Task: estimate the HSE06+D3 result for Al2Mg2S2Se3 in P-3m1 (under uniaxial strain of -4.5% in the [1-100] direction).
Answer: softest optical mode frequency at q = 0 (negative if unstable) 33.66 cm^-1

Task: estimate the PBEsol+SOC result for CrMo2W in P4/mmm.
Answer: calculated band gap 0.00 eV

Task: estimate the optB86b-vdW result for MoPt6Zn in P4/mmm.
Answer: E_f -0.34 eV per atom

Task: estimate the SevenNet-l3i5 (machine-learned potential) result for IrNi5 in Cmmm (biaxial ε∥ = -0.75%, (010) plane).
Answer: softest optical mode frequency at q = 0 (negative if unstable) 131.4 cm^-1

Task: estimate the DFT (r2SCAN) result for BeGeNa2S3Se in P1.
Answer: density ρ 2.918 g/cm³, ⟨dNN⟩ 2.307 Å, lattice parameter b 6.147 Å, unit-cell parameter c 6.278 Å, avg. distance from Se to its 2 NNs 2.313 Å and avg. distance from S to its 2 NNs 2.168 Å

Q: What does vdW-DF2 give for Ba2H2I2OS in Cm?
A: The E_f is -1.78 eV per atom.

Task: estimate the hybrid DFT (HSE06) result for Rb2GeF2Cl4 in C2/m.
Answer: E_f -1.93 eV per atom

Q: What does DFT (r2SCAN) give for LiLuSeTe in P3m1?
A: The density ρ is 5.905 g/cm³, the ⟨dNN⟩ is 2.645 Å, the length of lattice vector a is 4.205 Å, the unit-cell parameter c is 7.135 Å and the average distance from the Lu site to its 6 nearest neighbors is 2.932 Å.

Q: What does DFT (LDA) give for D022 NbNi3 (under uniaxial strain of +0.5% in the [110] direction)?
A: The volume per atom is 11.7 Å³ per atom.
Experiment gives unstrained NbNi3 (I4/mmm) a volume of 12.14 Å³/atom (diffraction).

Task: estimate the N12-SX result for Ni6SbTa in Cmmm.
Answer: calculated band gap 0.00 eV

Task: estimate the M06-SX result for HfS in F-43m.
Answer: calculated band gap 0.00 eV

Q: What does DFT (PBEsol) give for CdSnSr in P63mc?
A: The length of lattice vector a is 4.936 Å, the unit-cell parameter c is 7.961 Å, the density ρ is 6.302 g/cm³ and the ⟨dNN⟩ is 3.047 Å.

Task: estimate the v2-sregTM result for BNi2 in I4/mcm.
Answer: average DOS within approximately ±0.2 eV of the Fermi level 0.609 states/eV per atom

Task: estimate the OFR2 result for InAl3PSb3 in R3m (on the lattice of GaAl3PSb3).
Answer: calculated Eg^dir 0.644 eV

Q: What does optPBE-vdW give for WMoRu2 in Pmmm?
A: The average DOS within approximately ±0.2 eV of the Fermi level is 1.095 states/eV per atom, the mean Fermi velocity ⟨vF⟩ is 4.678 10⁵ m/s, the VRH shear modulus G is 120.0 GPa, the Young's modulus (Voigt–Reuss–Hill average) is 315.7 GPa, the Poisson's ratio from the Hill-averaged bulk and shear moduli is 0.316 and the longitudinal sound speed in the polycrystalline material is 5.786 km s⁻¹.

Task: estimate the DFT (PBEsol) result for N2NiY2 in I4/mmm.
Answer: ΘD (elastic) 523.1 K

Q: What does DFT (r2SCAN) give for Mo3NbZr2 in R-3m?
A: The average DOS within approximately ±0.2 eV of the Fermi level is 0.618 states/eV per atom, the isotropically averaged Drude plasma energy is 4.725 eV, the free-carrier plasma energy in the ab plane is 4.876 eV, the c-axis unscreened plasma energy is 4.408 eV, the ρ × λ (directional average) is 12.57 10⁻¹⁶ Ω m² and the ρ0λ within the basal plane is 11.92 10⁻¹⁶ Ω m².

Q: What does DFT (LDA) give for L12 Al3Ti in Pm-3m?
A: The volume per atom is 14.9 Å³ per atom.

Q: What does PET-OMAD-S (machine-learned potential) give for Ag3BiS4 in I-42m (on the lattice of Ag3BiSe4)?
A: The softest optical mode frequency at q = 0 (negative if unstable) is 48.39 cm^-1.

Q: What does DFT (r2SCAN) give for Ca2N2RhRu in Pmmm?
A: The volume per atom is 15.8 Å³ per atom.

Q: What does BEEF-vdW give for Fe2CoSn in F-43m?
A: The softest optical mode frequency at q = 0 (negative if unstable) is 173.2 cm^-1.

Q: What does PET-MAD-S 1.6 (machine-learned potential) give for AgCl2CsILi in P21?
A: The E_f is -1.53 eV per atom.

Q: What does optPBE-vdW give for InSn in P4/mmm (+2% uniaxial strain along [100], other dimensions held) (remark: without LO-TO splitting)?
A: The highest optical phonon frequency at Γ is 79 cm^-1.

Task: estimate the DFT (r2SCAN) result for Al3Cu2Sr in P6/mmm.
Answer: density ρ 4.569 g/cm³, ⟨dNN⟩ 2.690 Å, length of lattice vector a 5.500 Å, unit-cell parameter c 4.101 Å and average distance from the Cu site to its 6 nearest neighbors 2.593 Å

Q: What does rMS-RPBEl give for ReO3-type CaF6Zr?
A: The volume per atom is 20.5 Å³ per atom.

Task: estimate the DFT (r2SCAN) result for NaCeSe2 in R-3m.
Answer: volume per atom 28.0 Å³ per atom

Task: estimate the DFT (r2SCAN) result for In4LiPd2Sr in Immm.
Answer: volume per atom 22.3 Å³ per atom

Task: estimate the hybrid DFT (HSE06) result for HfLaRh2 in P4/mmm (remark: without LO-TO splitting).
Answer: highest optical phonon frequency at Γ 173 cm^-1

Q: What does DFT (r2SCAN) give for AgCsO2 in Pmmm?
A: The calculated Eg^dir is 1.258 eV.

Q: What does SevenNet-0 (machine-learned potential) give for CrGaNb2O8 in C2/m?
A: The VRH shear modulus G is 34.62 GPa, the Young's modulus (Voigt–Reuss–Hill average) is 90.93 GPa, the highest Γ-point phonon frequency of the simulation cell is 893.6 cm^-1, the Poisson's ratio from the Hill-averaged bulk and shear moduli is 0.313, the longitudinal sound speed in the polycrystalline material is 5.305 km s⁻¹ and the transverse acoustic velocity vT in polycrystalline form is 2.766 km s⁻¹.

Task: estimate the DFT (PBEsol) result for Ag3BCa in P-6m2.
Answer: bulk modulus B0 82 GPa

Task: estimate the PET-MAD-S 1.6 (machine-learned potential) result for F6HfKTl in P312.
Answer: softest optical mode frequency at q = 0 (negative if unstable) -41.47 cm^-1